Formula, Space group, System, experiment, Functional, Remark, Result
Ti3AlC2 MAX phase, -, -, -, PBEsol, -, volume per atom 12.4 Å3/atom
tetragonal Na3PS4, P-421c, -, -, rev-vdW-DF2, -, enthalpy of formation -0.94 eV atom⁻¹
L12 Zr3Al, -, -, -, OFR2, -, net magnetic moment μ 0.00 μB/atom
M'-type YTaO4, -, -, "a = 5.109, c = 5.296 Å (powder, synchrotron X-ray diffraction, on the paper's own axes)", r2SCAN, -, a-axis length 5.115 Å; cell length b 5.459 Å; lattice parameter c 5.305 Å; angle between the a and c axes 96.46 °
rock-salt ThN, -, -, "formation enthalpy = -378.7 kJ/mol (cubic, 298 K)", r2SCAN, -, enthalpy of formation -1.73 eV atom⁻¹
Re2Al, I4/mmm, -, -, BEEF-vdW, -, enthalpy of formation -0.25 eV atom⁻¹
K2Mg(CO3)2, R-3m, -, "bulk modulus = 57 GPa (single crystal, synchrotron single-crystal XRD in a diamond-anvil cell)", "HSE06, Reuss's bound, as under hydrostatic pressure", -, bulk modulus 46 GPa
KInSe2, C2/c, -, -, revTPSS, -, enthalpy of formation -0.95 eV atom⁻¹
rock-salt TmAs, Fm-3m, -, volume = 23.28 Å³/atom (diffraction), PBEsol, -, volume per atom 22.6 Å3/atom
Na2MoO4, Fd-3m, -, "optical gap = 4.57 eV (absorption edge from [F(R)hv]^2 plot, UV-Vis diffuse reflectance)", HSE06+D3, -, calculated lowest direct bandgap 6.20 eV
perovskite KNiF3, Pm-3m, -, "ordered moment = 1.9 μB (perovskite, for Ni, neutron diffraction)", PBEsol, -, spin magnetic moment of Ni 1.49 μ_B
cubic perovskite BaTiO3, -, -, a = 4.006 Å (diffraction), MS2, -, a-axis length 3.988 Å
Hg3AsS4Cl, P63mc, -, -, HSE06, -, enthalpy of formation -0.32 eV atom⁻¹
TiS3, P21/m, -, -, r2SCANh, -, enthalpy of formation -1.16 eV atom⁻¹
Pb2V2O5(SeO3)2, P-1, -, -, PBEsol, -, enthalpy of formation -1.61 eV atom⁻¹
double perovskite Sr2InNbO6, P21/c, -, -, revPBE, -, ε∞ 4.74
CrB-type YSi, Cmcm, -, a = 4.25 Å (on the paper's own axes), BEEF-vdW, -, a-axis length 4.276 Å; cell length b 10.539 Å; lattice parameter c 3.830 Å
magnetite (Fe3O4), Fd-3m, -, "highest zone-centre phonon = 664.9 cm⁻¹ (inverse spinel, A1g Raman mode, Raman spectroscopy)", BLYP, without LO-TO splitting, highest-frequency Γ mode without LO–TO splitting 577 cm⁻¹
α-As, -, -, volume = 21.53 Å³/atom (diffraction), vdW-DF-cx, -, volume per atom 21.2 Å3/atom
PbFeO(BO3), Pnma, -, "volume = 12.39 Å³/atom (293 K, diffraction)", r2SCAN, -, volume per atom 12.6 Å3/atom
B1 YbTe, -, -, zone-centre LO phonon = 145 cm⁻¹ (IR), r2SCAN+D3, "the same as its TO mode, since it is a metal in this method", νLO(Γ) 123 cm⁻¹
FeB-type HfSi, -, -, volume = 16.97 Å³/atom (diffraction), revPBE+D3, -, volume per atom 16.4 Å3/atom
Li2MoO4, R-3, -, -, r2SCAN+rVV10, -, longitudinal velocity of sound 4.80 km/s; transverse sound speed cT 2.37 km/s; Debye characteristic temperature 331 K
Na2CdSnS4, C2, -, -, "r2SCAN+rVV10, corrected for spin-orbit coupling", -, calculated lowest direct bandgap 2.37 eV
hexagonal TiB2, -, -, "a = 3.03, c = 3.23 Å", PBE+D3, -, a-axis length 3.004 Å; lattice parameter c 3.181 Å
Cs2Hg6S7, P42nm, -, -, HSE06, -, enthalpy of formation -0.52 eV atom⁻¹
HoMnO3, P63cm, -, "optical gap = 1.35 eV (powder, absorption edge)", r2SCAN+U, 4f levels left out, calculated electronic band gap 1.32 eV
KEuPSe4, P21/m, -, "a = 6.847, b = 6.952, c = 9.044 Å (crystal structure refinement, on the paper's own axes)", r2SCAN0, -, a-axis length 6.927 Å; cell length b 7.045 Å; lattice parameter c 9.034 Å; angle between the a and c axes 107.19 °
Bi2Ge3O9, P63/m, -, -, HSE06+D3, -, modulus of elasticity in shear (isotropic) 36.4 GPa; E_iso 88.9 GPa; effective isotropic Poisson ratio 0.220; c11 115 GPa; c12 17.5 GPa; c13 33.1 GPa
BaSn2S5, Pccn, on the r2SCAN+rVV10 structure, "BaSn2S5 (orthorhombic): band gap = 2.35 eV (single crystal, approximate value)", "r2SCAN+rVV10 with independent particles and HSE06's gap, where absorption reaches 1 per μm", "by direct transitions alone, 0.25 eV above the indirect gap", calculated optical band gap energy 2.76 eV
NaCl-type BaO, -, -, "formation enthalpy = -553.5 kJ/mol (NaCl type, 298 K)", PBEsol, -, enthalpy of formation -2.60 eV atom⁻¹
PdSe, P42/mbc, -, -, B3LYP, -, calculated lowest direct bandgap 1.25 eV